BaAg2SnS4 (I222, no. 23) | PBEsol | energy of formation -0.79 eV per atom
braunite Mn7SiO12 | r2SCAN | energy of formation -2.24 eV per atom [measured: formation enthalpy -4261 kJ/mol, or -2.208 eV/atom (braunite, powder, 298.15 K, phase equilibrium with third-law analysis)]
Ti4O7 (tetratitanium heptaoxide) (P-1, no. 2) | rVV10 | energy of formation -3.19 eV per atom [measured: formation enthalpy -3404.5 kJ/mol (single crystal, 298.15 K, 3rd law equilibria)]
GdCd4O(BO3)3 (Cm, no. 8) | vdW-DF2 | energy of formation -2.24 eV per atom
Tl3AsSe3 (R3m) | BEEF-vdW | energy of formation -0.35 eV per atom
scheelite-type calcium wolframate | PBE0 | energy of formation -2.68 eV per atom [measured: formation enthalpy -1624 kJ/mol, or -2.8053 eV/atom (298 K)]
rutile SnO2 (P42/mnm) | r2SCAN+rVV10, corrected for spin-orbit coupling | energy of formation -1.95 eV per atom [measured: formation enthalpy -577.6 kJ/mol, or -1.995 eV/atom (tetragonal, 298.15 K)]
rutile-type osmium(IV) oxide | SCAN | energy of formation -1.01 eV per atom [measured: formation enthalpy -295 kJ/mol (tetragonal, 298 K)]